First-principles data

## MgPbS$_2$ in I4/mcm, tetragonal
GGA-PBE results
calculated smallest valence-to-conduction band gap at the same k-point: 0.167 eV

## In$_2$PSb in R3m, rhombohedral
r²SCAN results
formation enthalpy: -0.25 eV/atom

## GaInN$_4$Sc$_2$ in Pmmm, orthorhombic
GGA-PBE results
configurational energy (Pmm2 ordering taken as zero): 9.147 meV per atom

## marcasite-type iron diphosphide in Pnnm, orthorhombic, under biaxial strain of +4.5% in the (001) plane
r²SCAN results
electron effective mass m*: 1.03 m_e

## Al3P2As in P3m1
GFN1-xTB (tight binding) results
bulk modulus: 69 GPa

## Co$_3$Li$_2$NbO$_8$ in P6$_3$mc, hexagonal, +1.2% uniaxial strain parallel to [11-20]
GGA-PBE results
mean atomic volume: 9.6 Å³/atom

## CoHgAsBr in P3m1
GGA-PBE results
mean atomic volume: 23.4 Å³/atom

## rhombohedral perovskite lanthanum aluminium oxide, +2% uniaxial strain parallel to [0001]
HSE06+D3(BJ) results
calculated smallest valence-to-conduction band gap at the same k-point: 5.537 eV
experiment: unstrained LaAlO3 (R-3c): band gap 5.6 eV (single crystal, optical measurement)